rVV10 predicts that Ge2BiSbSe5 (space group R3m) (remark: doubtful: the gap is so narrow that the bands may be crossed or inverted) has a calculated bandgap energy of 0.12 eV.
TASK predicts that cubic ZrBaO₃ (space group Pm-3m, no. 221) (+2% axial strain along [001] at fixed cross-section) has a calculated bandgap energy of 4.34 eV. In the lab, ZrBaO3 (Pm-3m) shows an optical gap of 4.76 eV (assuming an indirect gap, at an unstated temperature, from a Tauc plot of transmission, on a single crystal).
v2-sregTM gives BeIn2SnAs2P2 (space group C2) (at 3 GPa) a calculated bandgap energy of 0.97 eV.
PBEsol gives trigonal La₂Ag₂SiZn (space group P3m1, no. 156) a calculated bandgap energy of 0.00 eV.
optB86b-vdW predicts that monoclinic CaSr₃Sb₄N₄ (space group Cm, no. 8) has a calculated bandgap energy of 0.00 eV.
LDA gives 2H-WSe2 (space group P63/mmc) a calculated bandgap energy of 0.95 eV. Experimentally, it has a band gap of 1.2 eV (2H).
LDA gives cubic AsO₂ (space group Im-3m, no. 229) a calculated bandgap energy of 0.00 eV.
TASK predicts that Na2InAlSe4 (space group I-4) has a calculated bandgap energy of 3.75 eV.
HSE06 predicts that Zn₂SiO₄ phase III (+1% biaxial strain in (010), no Poisson relaxation) has a calculated bandgap energy of 4.66 eV. As measured, unstrained Zn2SiO4 (willemite, R-3) has a band gap of 5.4 eV.
PBE0-1/3 predicts that CuAu-ordered GaInSb₂ (space group P-4m2, no. 115) has a calculated bandgap energy of 1.33 eV. As measured, Ga0.5In0.5Sb (alloy, F-43m) has a band gap of 0.43 eV.
HSEsol predicts that monoclinic SbTe₅ (space group P2/m, no. 10) (+3% biaxial strain in (001), no Poisson relaxation) has a calculated bandgap energy of 0.00 eV.
PBEsol predicts that tetragonal PbBa₄O₅ (space group I4, no. 79) ((001) in-plane biaxial strain of +2%) has a calculated bandgap energy of 2.36 eV.
WC gives tetragonal In₅CuBa (space group P4/mmm, no. 123) a calculated bandgap energy of 0.00 eV.
HSE06 gives VW2CN2 (space group C2) (at 10 GPa) a calculated bandgap energy of 0.00 eV.
HSE06 gives hexagonal CaKP (space group P-62m, no. 189) a calculated bandgap energy of 1.20 eV.
PBEsol predicts that YScIn2N4 (space group R3m) (-1% uniaxial strain along [0001]) has a calculated bandgap energy of 1.13 eV.
BLYP predicts that V3C2 (space group R-3c) has a calculated bandgap energy of 0.00 eV.
r²SCAN+D3(BJ) gives trigonal SnTaSSe₃ (space group P3m1, no. 156) ([11-20], [1-100] shear strain component = +3%) a calculated bandgap energy of 0.00 eV.
HSE06 predicts that hexagonal Ni₂Ge (space group P6₃/mmc, no. 194) ((11-20) in-plane biaxial strain of +1%) has a calculated bandgap energy of 0.00 eV.
PBE0 predicts that BiSAt (space group P21/m) has a calculated bandgap energy of 2.52 eV.
HSE06 gives cubic InPd₃ (space group Pm-3m, no. 221) (+2% axial strain along [001] at fixed cross-section) a calculated bandgap energy of 0.00 eV.
HSE06 predicts that tetragonal PtS has a calculated bandgap energy of 1.71 eV. Experiment gives it a band gap of 0.64 eV (thermal gap).
HSEsol+SOC gives monoclinic ZrHfY₄N₆ (space group C2/m, no. 12) ((001) in-plane biaxial strain of -2.4%) a calculated bandgap energy of 0.00 eV.
r2SCAN predicts that rhombohedral GaIn₄P₃As₂ (space group R3m, no. 160) (+1.5% axial strain in the [11-20] direction) has a calculated bandgap energy of 0.26 eV.
HSE06 gives Al2PAs (space group P3m1) a calculated bandgap energy of 2.30 eV.
HSE06+D3(BJ) predicts that monoclinic In₄Se₅S (space group Cm, no. 8) (+2.4% axial strain along [010] at fixed cross-section) has a calculated bandgap energy of 1.06 eV.
optPBE-vdW predicts that orthorhombic ScAg₂F₅ (space group Immm, no. 71) (in the Ag₂AlF₅ lattice) has a calculated bandgap energy of 1.48 eV.
HSE06 gives Al2B4N3P3 (space group C222) (remark: doubtful: the step to a band edge, which was taken from another method's bands, may not hold here) a calculated bandgap energy of 1.18 eV.
PBE0 gives tetragonal GeSiO₄ (space group I4₁md, no. 109) (+2% axial strain in the [110] direction) a calculated bandgap energy of 5.96 eV.
PBE0 predicts that ScBiO3 (space group Cc) (+3% biaxial strain in the (001) plane, other dimensions held) has a calculated bandgap energy of 4.91 eV.
DD-r²SCANH gives zinc blende MgSe ((111) in-plane biaxial strain of +1.5%) a calculated bandgap energy of 4.27 eV. As measured, unstrained MgSe (zincblende, F-43m) has a band gap of 4.0 eV.
LDA predicts that orthorhombic CdMg₃Se₄ (space group Cmmm, no. 65) (in the Mg₃ZnSe₄ lattice) has a calculated bandgap energy of 0.59 eV.